Computed values

At the B3LYP level, Ta2AlLaO8 (space group No. 82) shows a calculated electronic band gap of 5.0 eV. According to HSE06, CdTiN2 (space group P3m1) (on the lattice of ZnTiN2) has a calculated electronic band gap of 2.5 eV. At the HSE06 level, FeGe2F6 (space group P-1) shows a calculated electronic band gap of 3.4 eV. According to r²SCAN, CoTa4Nb5 (space group No. 123) (on the lattice of Nb5Mo4Co) has a calculated electronic band gap of 0.0 eV. According to HSE06, Si3N (space group Cmmm) (at 4.5 GPa) has a calculated electronic band gap of 0.0 eV. According to r²SCAN, Cu2CdSnTe4 (space group Aem2) has a calculated electronic band gap of 0.0 eV. According to HSE06+D3, Sb2Te3 (space group No. 164) (+3% uniaxial strain along [1-100]) has a calculated electronic band gap of 0.5 eV. When unstrained Sb2Te3 (tetradymite, R-3m) is measured, the band gap is 0.3 eV (298 K). At the HSE06+D3(BJ) level, SnBr2I2 (space group No. 15) (at 1 GPa) shows a calculated electronic band gap of 2.9 eV. At the r²SCAN+rVV10 level, Mg2Ge3ZnS6 (space group P2/m) (at 6 GPa) shows a calculated electronic band gap of 0.0 eV. According to HSE06, ordered Hf0.5Ti0.5Nb0.5Ta0.5C2 (space group No. 2) (-1.6% biaxial strain in the (100) plane) has a calculated electronic band gap of 0.0 eV. According to PBEsol+D3, CS2 (space group No. 64) (at 3 GPa) has a calculated electronic band gap of 2.3 eV. At the PBEsol+DMFT level, Ni3Pt4Ru (space group No. 139) shows a calculated electronic band gap of 0.0 eV. According to WC, ScY3O6 (space group No. 148) (+4.5% uniaxial strain along [0001]) has a calculated electronic band gap of 4.3 eV. At the HSEsol+SOC level, VTaTi2Ge2 (space group No. 71) shows a calculated electronic band gap of 0.0 eV. According to evGW0@r²SCAN, AsSe2 (space group No. 12) has a calculated electronic band gap of 1.1 eV. At the RS-DDH level, In2Li2SiS6 (space group No. 9) shows a calculated electronic band gap of 3.8 eV. As measured, it has a band gap of 3.61 eV (powder). According to HSE06, Ag2Se3 (space group Immm) has a calculated electronic band gap of 0.0 eV. According to HSE06+D3(BJ), C10H8Cl2AgI2N2 (space group No. 2) (-1.2% biaxial strain in the (001) plane) has a calculated electronic band gap of 0.0 eV. At the vdW-DF-C09 level, Y6CAs2S3 (space group No. 12) (on the lattice of Y6CP2S3) shows a calculated electronic band gap of 0.0 eV. According to LAK, MgZn5Se6 (space group R32) has a calculated electronic band gap of 1.5 eV. According to WC, a 2D form of SnO has a calculated electronic band gap of 3.0 eV. According to HSE06, Fe2RuBa3Se9 (space group No. 164) has a calculated electronic band gap of 0.0 eV. According to RS-DDH, IrCo3Ti4As4 (space group No. 215) has a calculated electronic band gap of 1.2 eV. At the HSE06 level, Ag2LiSbSe4 (space group No. 111) shows a calculated electronic band gap of 2.0 eV. At the r²SCAN level, MgCa5Te5S (space group No. 8) shows a calculated electronic band gap of 2.0 eV. At the PBEsol level, MnP-type PdSi (space group No. 62) (+0.75% uniaxial strain along [010]) shows a calculated electronic band gap of 0.0 eV. As measured, unstrained PdSi (B31, Pnma) has a band gap of 0 eV (a metal, no gap). At the GW (G0W0@r²SCAN) level, AlLiMg2Te4 (space group No. 121) shows a calculated electronic band gap of 3.9 eV. According to HSE06, ordered Ga0.5Al0.5P0.5As0.5 (space group No. 25) (-3% biaxial strain in the (001) plane) has a calculated electronic band gap of 1.6 eV. According to r²SCAN, CrFeB8 (space group Pmn21) (at 8 GPa) has a calculated electronic band gap of 0.0 eV. According to optB88-vdW, HgCu2SiO4 (space group No. 31) (-2.25% uniaxial strain along [010]) has a calculated electronic band gap of 0.0 eV. At the sX-LDA level, In2NP (space group No. 160) (at 8 GPa) shows a calculated electronic band gap of 0.0 eV. At the HSE06 level, LaAlSe2 (space group Cm) (on the lattice of LaGaSe2) shows a calculated electronic band gap of 0.7 eV.